Simulation summary

formula & space group & theory & volume [Å³/atom] & experiment \\
\hline
SrCO$_{3}$ & C2/m, monoclinic & HISS+SOC & 13 & SrCO3 (Pnma): volume 12.76 Å³/atom (diffraction) \\
ScTe & P4/nmm, tetragonal & r2SCAN & 26 & ScTe (P63/mmc): volume 24.71 Å³/atom (293 K, diffraction) \\